molybdenum (Mo), +3% uniaxial strain along [001], other dimensions held by HSE06 => theoretical band gap 0.0 eV [measured: unstrained Mo (Im-3m): band gap = 0 eV (a metal, no gap)]
tetragonal TaNi [P4/mmm] by GGA-PBEsol => stiffness matrix element C13 185.8 GPa, stiffness matrix element C33 315.9 GPa, stiffness matrix element C44 115.4 GPa, directionally averaged bare plasma frequency 6.726 eV, Drude plasma frequency for light polarized in the basal plane 6.844 eV, Drude plasma energy ħω_p along the c axis 6.482 eV
cubic hydrogen (H) [Pa-3], at 3 GPa by GW (G0W0 from r2SCAN) => theoretical minimum direct band gap 14.90 eV [measured: H2 (solid, P63/mmc): optical gap = 10.9 eV (electronic excitation threshold at zero pressure)]
MgGa2Te4 [I-4] by RS-DDH => theoretical band gap 2.1 eV
tetragonal ScPd₂Zn [P4/mmm] by GGA-PBEsol => stiffness matrix element C13 125.0 GPa, stiffness matrix element C33 179.8 GPa, stiffness matrix element C44 37.51 GPa, directionally averaged bare plasma frequency 4.782 eV, Drude plasma frequency for light polarized in the basal plane 3.736 eV, Drude plasma energy ħω_p along the c axis 6.378 eV
orthorhombic Mo₂RhAl [Pmmm] by r²SCAN => formation energy from the elements -0.3 eV/atom
monoclinic CaMgAu₂ [C2/m] by r²SCAN => cell volume per atom 22 Å^3/atom
L12 VIr₃, at 6 GPa by GGA-PBEsol => lowest q = 0 optical phonon frequency ν_opt (minus sign if imaginary) 129.4 cm⁻¹
orthorhombic Y₂Ni₂Ga [Immm] by GGA-PBEsol => average DOS within approximately ±0.2 eV of the Fermi level 0.708 states/eV per atom
MgBePb2P2As2 [P1] by HISS+SOC => theoretical band gap 0.9 eV
rhombohedral LaAlIn₂O₆ [R-3] by r²SCAN => length of lattice vector a 5.336 Å, c-axis lattice parameter 16.93 Å, calculated density 5.865 g cm⁻³, average nearest-neighbour interatomic distance 2.035 Å
rhombohedral InAl₄P₃As₂ [R3m], at 1.5 GPa by DD-r2SCANH => theoretical band gap 2.1 eV